{"formula": "Rb2GeF4Br2", "sg": "I4/mmm, tetragonal", "xc": "r²SCAN+rVV10", "electron effective mass m* [m_e]": 0.59}
{"formula": "Nb3WS8", "sg": "R-3m, rhombohedral", "xc": "rVV10", "C33 [GPa]": 60.29, "C44 [GPa]": 5.57, "max. Γ phonon freq. (computed cell) [cm⁻¹]": 382.8, "ν (Hill average)": 0.297}
{"formula": "Zn7S2Se2Te3", "sg": "R3m, rhombohedral", "xc": "r2SCAN meta-GGA", "electron effective mass m* [m_e]": 0.15}
{"formula": "ScBr3 (scandium bromide)", "sg": "R-3, rhombohedral", "xc": "SCAN+rVV10", "theoretical band gap [eV]": 3.29, "experiment": "optical gap = 3.5 eV (p to d band edge, approximate, optical absorption)"}
{"formula": "MgZnSe2", "sg": "R-3m", "case": "+2% biaxial strain in the (0001) plane", "xc": "DFT (PBEsol)", "average volume per atom [Å³ per atom]": 19.8}
{"formula": "Ca2SSe", "sg": "P4/mmm, tetragonal", "xc": "HSE06 hybrid DFT", "theoretical minimum direct energy gap [eV]": 3.201}
{"formula": "MgZn3STe3", "sg": "R3m", "xc": "DFT (PBEsol)", "remark": "doubtful", "relative permittivity εr (electronic contribution, averaged over directions)": 7.678, "orientationally averaged refractive index in the long-wavelength limit": 2.771}
{"formula": "In2Al3As3P2", "sg": "Imm2, orthorhombic", "case": "at a pressure of 8 GPa", "xc": "CHGNet 0.3.0 (machine-learned potential)", "average volume per atom [Å³ per atom]": 22.1}
{"formula": "HfWGe2Si2", "sg": "P4mm, tetragonal", "case": "fixed NbWGe2Si2 cell", "xc": "DFT (PBEsol)", "ρ × λ parallel to the c axis [10⁻¹⁶ Ω m²]": 21.63}
{"formula": "ZrTa2Rh9", "sg": "P-3m1, trigonal", "xc": "r2SCAN meta-GGA", "average volume per atom [Å³ per atom]": 14.7}
{"formula": "Co3Ga2Ge", "sg": "Cmmm, orthorhombic", "xc": "rev-vdW-DF2", "net magnetization [Bohr magnetons per atom]": 0.24}
{"formula": "W (tungsten)", "sg": "Pm-3n, cubic", "case": "(001) plane strained biaxially by +0.75%", "xc": "AM05", "average volume per atom [Å³ per atom]": 15.8, "experiment": "unstrained W (Pm-3n): volume = 16.42 Å³/atom (diffraction)"}
{"formula": "half-Heusler LiCdSb", "xc": "r²SCAN+D3(BJ)", "average volume per atom [Å³ per atom]": 24.3}
{"formula": "LiNbO3-type magnesium metasilicate", "xc": "N12", "C13 [GPa]": 116.3, "C33 [GPa]": 405.8, "C44 [GPa]": 144.0, "ν (Hill average)": 0.235, "longitudinal wave speed cL in a polycrystal [km/s]": 10.48, "vt (polycrystal) [km/s]": 6.164, "experiment": "MgSiO3 (Pbca): Poisson's ratio = 0.215 (295 K, Voigt-Reuss-Hill average of measured elastic constants); MgSiO3 (bridgmanite, Pnma): longitudinal speed of sound = 10.94 km/s; MgSiO3 (perovskite, Pnma): transverse speed of sound = 6.7 km/s (isotropic aggregate value)"}
{"formula": "zinc-blende beryllium sulfide", "sg": "F-43m, cubic", "case": "(001) plane strained biaxially by +3%", "xc": "MS-PBEl", "theoretical band gap [eV]": 3.34, "experiment": "unstrained BeS (F-43m): band gap = 5.5 eV"}
{"formula": "VRh2Pt", "sg": "Ama2, orthorhombic", "xc": "PET-OMat-S (machine-learned potential)", "bulk modulus B0 [GPa]": 241}
{"formula": "Hf6PtAl2", "sg": "P-62m, hexagonal", "case": "at a pressure of 6 GPa", "xc": "PET-MAD-S 1.6 (machine-learned potential)", "remark": "without LO-TO splitting", "top zone-centre optical mode [cm⁻¹]": 333}
{"formula": "KCN", "sg": "Pmmn", "case": "+2.25% shear strain between [001] and [100]", "xc": "r2SCAN meta-GGA", "theoretical minimum direct energy gap [eV]": 5.919}
{"formula": "MgBi2", "sg": "I4_122, tetragonal", "xc": "DFT (PBEsol)", "formation energy [eV atom⁻¹]": -0.06}
{"formula": "Ta4MoW5", "sg": "P4/mmm", "xc": "DFT (PBEsol)", "C33 [GPa]": 439.4, "C44 [GPa]": 94.03, "ν (Hill average)": 0.332, "longitudinal wave speed cL in a polycrystal [km/s]": 4.807, "vt (polycrystal) [km/s]": 2.412, "elastic Debye temperature θD [K]": 317.7}
{"formula": "Fe5Al2", "sg": "R-3m, rhombohedral", "xc": "r²SCAN-L", "remark": "doubtful: it includes the strain energy of another functional's geometry", "formation energy [eV atom⁻¹]": -0.23}
{"formula": "Ba3MgO4", "sg": "Pm-3m", "xc": "vdW-DF2", "remark": "doubtful: the cell and its end members may not have kept one structure", "MgO–BaO mixing energy (Fm-3m endmembers as reference) [meV atom⁻¹]": 356.7}
{"formula": "SnHfO3", "sg": "Pm-3m", "xc": "MS0", "hole eff. mass (directional harmonic avg.) [m_e]": 0.385, "ΔE (vs. R3m phase) [meV atom⁻¹]": 152.1}
{"formula": "YCu5As", "sg": "P4/mmm", "xc": "vdW-DF3-opt2", "remark": "doubtful: it includes the strain energy of another functional's geometry", "formation energy [eV atom⁻¹]": 0.10}